HSE06 gives thortveitite-type In2Si2O7 (-0.8% uniaxial deformation along [001]) a cell parameter a of 6.651 Å, a cell parameter along the b axis of 8.680 Å, a c lattice constant of 4.680 Å, a mass density of 5.015 g cm⁻³, an average nearest-neighbor distance of 1.714 Å and a d_min(Si–first shell) of 1.609 Å. Measurements on In2Si2O7 (C2/m) find a = 6.626, b = 8.604, c = 4.707 Å (single crystal, 300 K, single-crystal X-ray diffraction, on the paper's own axes). Measurements on unstrained In2Si2O7 (C2/m) find a density of 5112 kg/m³.